Computed values

As1 Cu1 Si1 Zr1(100) in P4/nmm, #129, 7.3 Å film | r²SCAN | work function 4.6 eV
In1 Te1(010) in C2/m, #12, 6.7 Å film | HSEsol (remark: doubtful: the step to a band edge, which was taken from another method's bands, may not hold here) | calculated VBM–CBM gap 0.6 eV [expt.: bulk In1 Te1 (I4/mcm): band gap 0.22 eV (polycrystal, optical absorption)]
Ge3 S1 Se2 Sn3 Te3 in Cm, #8 | LDA (remark: doubtful: the gap is so narrow that the bands may be inverted) | hole eff. mass (directional harmonic avg.) 0.116 m₀
zinc-blende BP(110), 9.6 Å film | GGA-PBEsol | IP 5.6 eV
VFeCoSi in F-43m, neutral Co-on-Fe antisite, 32-atom cell | GGA-PBE | mean radial shift ⟨Δr⟩ of the defect's first neighbours (negative if inward) 0.012 angstrom | maximum change in position of a host atom 0.022 angstrom
S2 Ta1 in R-3m, #166, two-dimensional (2D) nanosheet, 3 layers | GGA-PBE | near-Fermi-level density of states (DOS, window half-width ≈ 0.2 eV) 0.480 states/eV per atom
Al1 N5 Sc4(100) in C2/m, #12, 18.0 Å film | r²SCAN (remark: doubtful: it includes the strain energy of another functional's geometry) | surface energy σ 3.8 J m-2
As1 Br2 Rb1 Sn2 in P-6m2, #187, neutral rubidium self-interstitial, 24-atom cell, from the pure elements | r²SCAN | defect formation energy -1.2 eV
α-Ga(010), 11.6 Å film | GGA-PBE | work function 4.4 eV [expt.: Ga (orthorhombic, Cmce): work function 4.2 eV]
Ni1 Si4 Ti1(11-20) in R-3m, #166, 7.3 Å film | GGA-PBE (remark: doubtful: it includes the strain energy of another functional's geometry) | surface energy σ 1.4 J m-2
Ge3 Si1 Ti2(001) in P2/c, #13, 6.5 Å film | GGA-PBEsol | average nearest-neighbor distance 2.587 angstrom | slab thickness between the outermost nuclei 4.682 angstrom | shortest interatomic distance 2.439 angstrom
N5 Ti4 Zr1 in C2/m, #12 | BLYP | near-Fermi-level density of states (DOS, window half-width ≈ 0.2 eV) 0.414 states/eV per atom